MACE-MPA-0 (machine-learned potential) gives orthorhombic TiVO₄ (Cmmm) (-0.8% (100) biaxial strain) an atomic volume of 10.5 Å³ per atom.
PBE gives a 2D sheet of iron(III) oxychloride (FeOCl) (remark: not the ground state) a net spin moment of 1.59 Bohr magnetons per atom.
PET-OMAD-S (machine-learned potential) gives orthorhombic ordered Zr₀.₅Ti₀.₅H (Pmmm) (-1% (010) biaxial strain) an energy relative to the unstrained structure of 0.890 meV per atom and an avg. in-plane stress (+ = tension) of -1.159 GPa.
LDA (VWN) gives hexagonal TaNbW₂S₄Se₄ (P6̄m2) a D(E) averaged from about 0.4 eV below to about 0.4 eV above EF of 0.405 states/eV per atom.
PBEsol predicts that a 2D sheet of SnSb₂Te₄ (in-plane strain: +1.2%, biaxial) has an ionisation energy of 5.09 eV.
r2SCAN gives gallium mononitride (GaN) an E_form of -0.61 eV atom⁻¹. When GaN (P63mc) is measured, the formation enthalpy is -130 kJ/mol (a quantity whose measured values have been debated).
PBE+D3(BJ) gives rhombohedral Al₄C₂Sn (R3m) (8 GPa) a relative volume variation of -7.273 %.
SCAN gives cubic SrZrO3 (Pm-3m) an atomic volume of 14.2 Å³ per atom. In the lab, SrZrO3 (Pnma) shows a volume of 13.79 Å³/atom (diffraction).
CHGNet 0.3.0 (machine-learned potential) gives FeAlO3 (R32) (at 4 GPa) an atomic volume of 9.4 Å³ per atom. As measured, FeAlO3 (Pna21) at ambient pressure has a volume of 9.82 Å³/atom (30 K, diffraction).
MACE-MPA-0 (machine-learned potential) gives tetragonal RuAl₂ (I4/mmm) (-0.5% (001) biaxial strain) a lowest zone-center optical phonon frequency (negative if imaginary) of 231.5 1/cm.
r2SCAN gives orthorhombic GeSi₂O₆ (C222) an atomic volume of 14.5 Å³ per atom.
PBEsol gives cubic Mn₃InC (Pm3̄m) a calculated density of 8.423 g cm⁻³, an avg. NN distance rNN of 2.090 Å, a unit cell dimension a of 3.860 Å and an average distance from the Mn site to its 2 nearest neighbors of 1.930 Å. In experiments on Mn3InC (Pm-3m), a = 3.997 Å (room-temperature powder XRD).